DFT results

half-Heusler LiAlGe, (110)-oriented surface / r2SCAN / surface energy: 0.9 J/m2
BiGeTe3 (P-31m), (0001)-oriented surface / r²SCAN+rVV10 / surface energy: 0.1 J/m2
TlScO3 (R3c), (01-12) surface / r2SCAN (remark: may be polar) / surface energy: 1.1 J/m2
LiBeP (Pnma) / r²SCAN+rVV10 / net magnetic moment: 0.0 μB/atom
MgCuSn (P-6m2) / r²SCAN+rVV10 / density: 6.07 g/cm³ / energy above competing phases: 104 meV/atom / cohesive energy: 3.21 eV/atom / states at Fermi level: 0.16 per eV per atom
Ba2SrAu2Al2O5 (P1) / r2SCAN / calculated band gap: 0.4 eV
Cu2TaNbO6 (C2/m) / r²SCAN+U / shear modulus: 29 GPa / Young's modulus: 75 GPa
Al7Sb9 (F-43m) / r²SCAN+rVV10 / net magnetic moment: 0.0 μB/atom
β-Y2Si2O7 (C2/m), temperature: 300 / r2SCAN / lattice thermal conductivity in its best direction at 300 K by the Boltzmann equation in r2SCAN: 10.67 W/(m K) / mean lattice thermal conductivity with one isotope of each element at 300 K by the Boltzmann equation in r2SCAN: 8.29 W/(m K) / share of the heat-carrying phonons' scattering that is by four-phonon collisions at 300 K by the Boltzmann equation in r2SCAN: 17.0 % / free path beyond which half of the heat is carried at 300 K by the Boltzmann equation in r2SCAN: 35.0 nm / lattice thermal conductivity along a at 300 K by the Boltzmann equation in r2SCAN: 10.61 W/(m K) / lattice thermal conductivity along b at 300 K by the Boltzmann equation in r2SCAN: 6.15 W/(m K); vs experiment: thermal conductivity = 5.4 W/(m K) (295 K)
MgZn2O3 (P63mc) / G₀W₀@r²SCAN (with r²SCAN's spin-orbit coupling added) / calculated least direct gap by G0W0 with spin-orbit coupling: 3.71 eV / calculated excess of the least direct gap over the band gap by G0W0 with spin-orbit coupling: 0.00 eV
MgCd3Se4 (P-43m), (100) surface / r²SCAN+rVV10 / surface energy: 0.6 J/m2
Cs4B6Sb11 (C2/m) / HSE06 / volume: 36 Å³/atom